Computed values

compound, symmetry, system, method, remark, result, observed
X2 phase O5SiY2, -, -, RPBE, -, computed bandgap 5.0 eV, optical gap = 6.69 eV (8 K)
KPb2Cl5, P21/c, -, PBE+D3, it relaxed far from the starting structure, effective isotropic shear modulus μ 12.0 GPa; isotropic Young's modulus 31.1 GPa; isotropic Poisson's ratio 0.299; second-order elastic constant C11 44.0 GPa; second-order elastic constant C12 20.1 GPa; second-order elastic constant C13 20.8 GPa, "shear modulus = 14.3 GPa (G66, approximate), Young's modulus = 29.9 GPa (E1, approximate)"
tetragonal O4PbW, -, -, r2SCAN+rVV10, -, enthalpy of formation -2.1 eV/atom, formation enthalpy = -268.1 kcal/mol (stolzite)
zinc-blende CdS, No. 216, -, RPBE, -, length of lattice vector a 6.008 Å, a = 5.818 Å
Na2WO4, Fd-3m, -, HSEsol, -, computed minimum vertical gap between the valence and conduction bands 6.69 eV, -
cubic Cr2O4Zn, No. 227, cell and ions relaxed in r2SCAN+U, GGA-PBEsol, on the structure from r²SCAN+U, optical permittivity ε_opt 6.35, -
B2 CoAl, Pm-3m, -, LDA, -, enthalpy of formation -0.7 eV/atom, formation enthalpy = -113 kJ/mol
hcp Hf, P63/mmc, -, MS2, -, longitudinal sound speed c_l 3.78 km s⁻¹; transverse sound velocity v_t 2.10 km s⁻¹; Θ_D 250 K, "longitudinal speed of sound = 3671 m/s (hcp, 293 K), transverse speed of sound = 2 km/s (hcp), Debye temperature = 252 K (99.96% purity)"
rock-salt FNa, No. 225, -, vdW-DF3-opt2, -, zone-center transverse-optic mode frequency ω_TO 252 1/cm, "zone-centre TO phonon = 245 cm⁻¹ (rock-salt, far-IR reflectance)"
trigonal As2Mn2Sr, No. 164, -, PBE0, -, V/N 24 Å³ per atom, -
elpasolite Cl6Cs2FeNa, -, -, r2SCAN+rVV10, -, length of lattice vector a 10.255 Å, "a = 10.278 Å (30 K, neutron powder diffraction)"
crednerite CuMnO2, -, -, r²SCAN, -, enthalpy of formation -1.5 eV/atom, -